We ran r2SCAN+rVV10 on thallium metavanadate [P21/m, monoclinic] and found that its cell volume per atom is 16.1 Å3/atom.

We ran r2SCAN meta-GGA on a (010) slab of Zn2OH(OH) [Cmc21, orthorhombic] and found that its surface formation energy is 0.06 J/m².

We ran HSEsol on Ca7Ag16PdTe16 [C2/m, monoclinic] and found that its magnetization M is 0.00 Bohr magnetons per atom.

When the (100) surface of rock-salt BaO [Fm-3m] is calculated with the study of adsorption in HSE06+D4 (starting from r2SCAN's structures), the adsorption energy of fluorine from HSE06 with the D4 dispersion correction is 0.58 eV.

We ran r2SCAN meta-GGA on MnGa4 [Im-3m, cubic] and found that its max. atomic moment is 1.90 μ_B, its Js is 0.00 T, its abs((N_↑ − N_↓)/(N_↑ + N_↓)) at EF is 0.00 % and its lowest energy among non-FM spin configurations, referenced to FM is -148 meV per magnetic atom. When MnGa4 (Im-3m) is measured, the ordered moment is 0.8 μB (cubic PtHg4 type, for Mn, 1.5 K, neutron powder diffraction).

We ran r2SCAN meta-GGA on BaCa2N2 [P-3m1, trigonal] and found that its E_f is -0.77 eV/atom.

We ran RPBE on a (110) slab of Ta3Au4 [I4/mmm, tetragonal] (slab: large) and found that its ΔE_O (RPBE) is -2.48 eV.

We ran HSE06 hybrid DFT on loellingite iron diarsenide and found that its computed band-gap energy is 1.30 eV. When it is measured, the band gap is 0.2 eV (marcasite).

When FeAl3Sb4 [P-4m2, tetragonal] is calculated with r2SCAN meta-GGA, the E_f is -0.07 eV/atom.

We ran r2SCAN meta-GGA on EuPt4Ge12 [Im-3] and found that its bulk modulus K is 113 GPa.

When YHgInS4 [Imma, orthorhombic] is calculated with r2SCAN meta-GGA, the magnetization M is 0.00 Bohr magnetons per atom.

We ran r2SCAN meta-GGA on Lu7GeNb7WO32 [P2] and found that its ρ is 7.69 g/cm³.

When AcTe [Fm-3m] is calculated with r2SCAN+rVV10, the cell volume per atom is 37.1 Å3/atom.

When LaVC2 [Pnma, orthorhombic] is calculated with r2SCAN meta-GGA, the modulus of rigidity (G) is 73 GPa and the Young's modulus is 186 GPa.

When Sc4Pb2CN2 [P-3m1, trigonal] is calculated with r2SCAN meta-GGA, the computed band-gap energy is 0.00 eV.

When ScZr2TlB5 [P-3m1, trigonal] is calculated with r2SCAN meta-GGA, the cell volume per atom is 12.5 Å3/atom.

We ran r2SCAN+rVV10 on CsTi3PbBi3 [R-3m] and found that its computed band-gap energy is 0.00 eV.

We ran r2SCAN+rVV10 on Tb6NiBr10 [P-1, triclinic] and found that its E_f is -1.81 eV/atom.

When ZnSb2F8 [C2/m] is calculated with r2SCAN+rVV10, the E_f is -2.52 eV/atom.

We ran an independent-particle absorption spectrum (r2SCAN, shifted to HSE06's gap) on SnO(SO4) [Pnma, orthorhombic] (gap: HSE06, wavelength: 589, thickness: 500) and found that its computed blueshift of the optical absorption onset from the electronic band gap is 0.52 eV, its RI at 589 nm is 1.70 and its Δn(589 nm) is 0.039.

When Hf29TiO32N18 [Cm] is calculated with HSE06 hybrid DFT, the computed minimum direct energy gap is 1.58 eV and the bandgap calculated with spin–orbit coupling (SOC) is 1.54 eV.

When a (201) slab of Sn7Te8 [P4/mmm, tetragonal] is calculated with r2SCAN+rVV10 (remark: perhaps lowered by a distortion), the surface formation energy is 0.34 J/m².

When Cs2RbLuH6 [Fm-3m] (gap: HSE06, wavelength: 589, thickness: 500) is calculated with r2SCAN with independent particles and HSE06's gap, the variation of the optical absorption onset with polarisation is 0.00 eV, the absorption coefficient at 589 nm is 0.00 per μm, the theoretical maximum solar cell efficiency for a film 500 nm thick is 0.0 %, the independent-particle electronic dielectric constant is 2.92 and the Vd is 19.3.

We ran GGA-PBEsol on YRu5Al7 [Imm2] and found that its cell volume per atom is 15.4 Å3/atom.

When LiSr2Mg2AlN4 [P1] is calculated with r2SCAN meta-GGA, the Young's modulus is 165 GPa.

We ran HSE06 hybrid DFT on Mg4AlSbTe4 [I-4, tetragonal] and found that its computed minimum direct energy gap is 2.55 eV and its bandgap calculated with spin–orbit coupling (SOC) is 2.34 eV.

When Pd7Se4 [P-43m, cubic] is calculated with r2SCAN meta-GGA, the ρ is 8.53 g/cm³, the ΔE vs. competing phases is 187 meV per atom, the crystal binding energy relative to isolated atoms is 3.64 eV/atom and the DOS at EF is 1.05 per eV per atom. When Pd7Se4 (P21212) is measured, the density is 9.39 g/cm³ (annealed at 405 C).

When a (10-14) slab of ZrTaC2 [R-3m, rhombohedral] (sites: 2) is calculated with RPA, on RPBE's structures, the RPA adsorption energy of CO is -0.50 eV.

When the (110) surface of La5Y3O12 [I213] is calculated with r2SCAN meta-GGA, the surface formation energy is 1.04 J/m².

When a (001) slab of Dy10TiSi9O34 [Cm, monoclinic] is calculated with r2SCAN meta-GGA, the surface formation energy is 1.38 J/m².

When Ag3SiO4 [P4/nmm, tetragonal] is calculated with r2SCAN meta-GGA, the ρ is 6.39 g/cm³, the ΔE vs. competing phases is 55 meV per atom, the crystal binding energy relative to isolated atoms is 4.26 eV/atom and the DOS at EF is 0.23 per eV per atom.

When La3Cu3As4 [I-43d, cubic] is calculated with r2SCAN meta-GGA, the E_f is -1.03 eV/atom.